Simulation summary

Crystal, Space group, Case, Method, Cell volume per atom [Å³ per atom], expt.
PbLu2F2, R-3m, -, rVV10, 20.4, -
NbPt, P4/mmm, -, r²SCAN+SOC, 16.1, -
IrZnGa, P-62m, -, r²SCAN, 14.6, -
ordered Sn0.125Ge0.25Si0.625, Pmm2, ε_biax = -1.2% in the (100) plane, LDA, 21.4, -
SnInZn, P4/nmm, -, GGA-PBEsol, 23.5, -
CuAgSrSi2, F222, -, HSE, 19.0, -
Ba3Br5Cl, Amm2, -, GGA-PBEsol, 32.0, -
TaNa2RbSe4, I-42m, under 8 GPa pressure, r²SCAN, 25.0, -
BaO3, Aea2, under 2.5 GPa pressure, optB88-vdW, 16.1, -
LaTe2, C2/m, -, GGA-PBEsol, 35.6, LaTe2 (P4/nmm): volume 31.74 Å³/atom (diffraction)
AlGaIn2N2P2, Amm2, -, PBEsol+D3, 17.4, -
GaMg2AgO4, I-42m, -, PET-OMAD-S (machine-learned potential), 12.6, -
Pd5Mg, Cmmm, -, HISS, 15.1, -
BaPbSe3, C2/m, -, r²SCAN, 34.8, -
MoPAs, Cmc21, -, HSE, 15.5, -
Ru2O3, Immm, -, GFN1-xTB (tight binding), 12.0, -